PET-OMat-S (machine-learned potential) run on Nb3AlCN3 in Pmm2 finished: lowest optical phonon frequency at Γ (imaginary shown as negative) = -94.16 1/cm
vdW-DF run on HfNbC₂ (hafnium niobium carbide) in P4/mmm finished: lowest optical phonon frequency at Γ (imaginary shown as negative) = 178.4 1/cm
PBE+D3(BJ) run on TiS₂ (titanium sulfide) in P3̄m1 finished: lowest optical phonon frequency at Γ (imaginary shown as negative) = 170.6 1/cm
DFT (LDA) run on wurtzite BN, +1% biaxial strain in the (0001) plane finished: lowest optical phonon frequency at Γ (imaginary shown as negative) = 474.8 1/cm, average electronic part of the relative permittivity = 4.590; vs expt.: unstrained BN (cubic): electronic permittivity 4.5 (polycrystal, 298 K, hot-pressed compact of crystallites, infrared reflectivity oscillator analysis)
DFT (PBE) run on InB₃O₆ in C2 finished: lowest optical phonon frequency at Γ (imaginary shown as negative) = 127.6 1/cm
GFN1-xTB (tight binding) run on ordered Ga₀.₇₅Al₀.₂₅As₀.₇₅Sb₀.₂₅ in Pm finished: lowest optical phonon frequency at Γ (imaginary shown as negative) = 14.59 1/cm
DFT (LDA) run on Lu2GaScSe6 in P-6m2 finished: lowest optical phonon frequency at Γ (imaginary shown as negative) = -126.4 1/cm
DFT (r2SCAN) run on Cd4S3Se in Pm finished: lowest optical phonon frequency at Γ (imaginary shown as negative) = 35.43 1/cm, average electronic part of the relative permittivity = 5.657, zero-frequency electronic refractive index (directional average) = 2.378; vs expt.: CdSe0.25S0.75 (alloy, P63mc): refractive index 2.32 (film, transmission)